Simulation summary

SOGGA gives Ti2V4Co5Ir (Imm2) (remark: doubtful: it includes the strain energy of another functional's geometry) a formation energy per atom of -0.23 eV/atom.
DFT (PBEsol) predicts that neutral nickel on the chromium site (NiCr) in CrNiP (P-62m, No. 189) (27-atom host supercell) has a density of states N(E) averaged over approximately E_F ± 0.4 eV of 0.817 states/eV per atom, a spin polarization near the Fermi level of -2.89 %, a net spin magnetization integrated over the cell of 7.804 Bohr magnetons and a max. atomic spin moment m_s of 1.488 Bohr magnetons.
DFT (r2SCAN) gives ZrMoO4 (Cmmm) a density of states N(E) averaged over approximately E_F ± 0.2 eV of 0.235 states/eV per atom, a spin polarization near the Fermi level of 100 % and a max. atomic spin moment m_s of 1.325 Bohr magnetons.
hybrid DFT (HSE06) gives the (10-10) surface plane of Ba3FeSb2O6 (P-3m1, No. 164) (15.0-Å-thick slab) (remark: not the ground state) a net magnetization of 0.36 μ_B/atom.
DFT (PBEsol) gives bismuth incorporated on the antimony sublattice (BiSb) in CsNaSb (I4/mmm, No. 139) (1 out of 10) a substitution energy of 0.14 eV.
MACE-MPA-0 (machine-learned potential) predicts that a sheet of VSnSe4 (C2/m) (1 layer) (remark: doubtful: it includes the strain energy of another functional's geometry) has a formation energy per atom of -0.48 eV/atom.
hybrid DFT (HSE06) predicts that the (100) surface plane of hafnium germanate (HfGeO4) (P-42_1m, No. 113) (11.6-Å-thick slab) has a valence band maximum below the vacuum level of 8.57 eV.
In the lab, MgTiO3 (R-3) shows a volume of 10.25 Å³/atom (diffraction). r2SCAN+rVV10 gives magnesium titanium trioxide (MgTiO3) (P-1, No. 2) a volume of 14.0 Å³ per atom.
HSE12 predicts that the (100) surface plane of BaMn2Bi2 (I4/mmm, No. 139) (4.5-Å-thick slab) (remark: not the ground state) has a theoretical electronic band gap of 0.00 eV.
DFT (PBEsol) predicts that cobalt incorporated on the nickel sublattice (CoNi) in Ru3NiAl4 (Pmmm, No. 47) (doped with 25% cobalt) has a density of states N(E) averaged over approximately E_F ± 0.4 eV of 0.631 states/eV per atom.
DFT (r2SCAN) gives B2AlIn5Sb4As4 (Imm2, No. 44) a formation energy per atom of -0.03 eV/atom.
r2SCAN+SOC predicts that the (10-10) surface plane of Mg2Ga (P-62m, No. 189) (6.7-Å-thick slab) (remark: doubtful) has a density of states N(E) averaged over approximately E_F ± 0.2 eV of 0.268 states/eV per atom.